First-principles data

Q: What does GAM give for Y6InSnC2 [Fm-3m] (remark: without LO-TO splitting)?
A: The highest-frequency Γ mode without LO–TO splitting is 427 cm-1.

Q: What does PET-OMAD-S (machine-learned potential) give for hcp V [P63/mmc]?
A: The V/N is 13.3 Å3/atom.
Experiment gives V (Im-3m) a volume of 13.89 Å³/atom (diffraction).

Task: estimate the PBEsol result for YInN2 [P3m1].
Answer: crystal density 5.823 g cm⁻³, average nearest-neighbour interatomic distance 2.186 angstrom, unit-cell parameter a 3.709 angstrom, lattice constant c 5.547 angstrom and avg. NN distance at the In site (4 neighbors) 2.197 angstrom

Q: What does mBEEF give for V2CuC [R-3m] (on the lattice of V2RhC)?
A: The D(E) averaged from about 0.2 eV below to about 0.2 eV above EF is 0.752 states/eV per atom and the Fermi-surface average of vF is 2.848 10⁵ m/s.

Task: estimate the SevenNet-l3i5 (machine-learned potential) result for tetragonal Al4Mn4Si3Ge [I4mm].
Answer: ΔEf -0.32 eV atom⁻¹

Q: What does r2SCAN give for tetragonal Al2Ga3N5 [I-4m2]?
A: The V/N is 11.0 Å3/atom.

Task: estimate the PET-OMat-S (machine-learned potential) result for hexagonal Li6AsBi [P-6m2].
Answer: bulk modulus B0 29 GPa

Task: estimate the SevenNet-l3i5 (machine-learned potential) result for trigonal In3TeSeS [P3m1] (remark: doubtful: it relaxed to a cell whose proportions differ from the given one's by over 8%; without LO-TO splitting).
Answer: highest-frequency Γ mode without LO–TO splitting 165 cm-1

Q: What does rVV10 give for trigonal PtHf3S3Se5 [P3m1] ((0001)-plane biaxial strain: -2%)?
A: The lowest zone-center optical phonon frequency (negative if imaginary) is 16.47 cm-1.

Task: estimate the r2SCAN result for rhombohedral Cu [R-3m].
Answer: V/N 11.4 Å3/atom
Measurements on Cu (Fm-3m) find a volume of 11.50 Å³/atom (diffraction).

Q: What does r2SCAN give for cubic Al2MnV [F-43m] (under uniaxial strain of -1% in the [110] direction)?
A: The calculated band gap Eg is 0.36 eV.

Q: What does r2SCAN+SOC give for CaPdCuZn [R3m]?
A: The ΔEf is -0.41 eV atom⁻¹.

Q: What does MACE-MPA-0 (machine-learned potential) give for tetragonal ZnCu6Pt [P4/mmm]?
A: The ΔEf is -0.10 eV atom⁻¹.

Q: What does r2SCAN give for trigonal Nb5Ta4 [P-3m1]?
A: The room-temperature resistivity is 23.7 μΩ-cm.

Task: estimate the HISS result for CsMg4PAs2 [P4/mmm] (at 3 GPa).
Answer: calculated direct band gap 1.965 eV

Q: What does r2SCAN give for tetragonal CuAgCoTi [P4mm] (at p = 6 GPa)?
A: The V/N is 13.3 Å3/atom.